| formula | space group | case | functional | remark | result | measured |
|---|---|---|---|---|---|---|
| MgBe2ZnS4 | P-42m | +2% biaxial strain in the (001) plane | rSCAN | - | volume 18 Å³ per atom | - |
| Al2AsGaInSb3 | Cm, no. 8 | - | DFT (PBEsol) | - | bulk modulus 54 GPa | - |
| AgCuMgSe4Si | I-4, no. 82 | - | BEEF-vdW | - | formation energy -0.5 eV per atom | - |
| GaIn3P3Sb | Cm, no. 8 | - | MVS | - | computed smallest direct gap 0.700 eV | - |
| AlPdRhZr | F-43m, no. 216 | - | r2SCAN+D3(BJ)-ATM | - | volume 16 Å³ per atom | - |
| sulfur | Cmme, no. 67 | - | HSE06+D3 | - | computed smallest direct gap 1.988 eV | - |
| OS2Sc2 | Cmc2_1, no. 36 | - | r2SCAN+D3(BJ) | - | hole mass (harmonic mean over directions) 0.999 m_e | - |
| InAg4Sn | C2/m | on the lattice of AuAg4Sn | DFT (r2SCAN) | without LO-TO splitting | highest zone-center phonon frequency 188 cm⁻¹ | - |
| OPt2S5Si2 | Cm, no. 8 | - | DFT (PBEsol) | - | mean electron effective mass 0.49 electron masses | - |
| Mg2SeTe | R3m | - | evGW0@PBEsol | - | computed band gap 3.2 eV | - |
| 2H-copper aluminum oxide | - | ε_biax = -2.4% in the (11-20) plane | DFT (r2SCAN) | - | lowest optical phonon at the zone centre (negative if imaginary) 61.24 cm⁻¹; mean electronic relative permittivity 5.285; long-wavelength refractive index (mean over directions) 2.299 | unstrained CuAlO2 (R-3m): electronic permittivity = 3.6 (single crystal, along c, refractive index from interference fringes) |
| GaH12NSn3 | R3m, no. 160 | - | PET-MAD-S 1.6+D3(BJ) (machine-learned potential) | - | formation energy 0.2 eV per atom | - |
| LiSbSe2 | R-3m, no. 166 | - | DFT (PBEsol) | - | elastic Debye temperature 262.1 K | - |
| Y2Ni4Ge2SbAs | Amm2 | - | PET-OMat-S (machine-learned potential) | - | shear modulus (Hill average) 39.31 GPa; Young's modulus (Hill average) 105.2 GPa; highest zone-centre vibration of the computed cell 264.7 cm⁻¹; energy of mixing from YNi2GeAs and YNi2GeSb in the I4mm structure -1.480 meV/atom; Poisson's ratio (Hill average) 0.338; longitudinal speed of sound in a polycrystal 4.670 km/s | - |
| AlGaS8W2 | Cm, no. 8 | - | rev-vdW-DF2 | - | volume 19 Å³ per atom | - |
| HfZrTiS6 | R3 | - | rVV10 | - | hole mass (harmonic mean over directions) 0.620 m_e | - |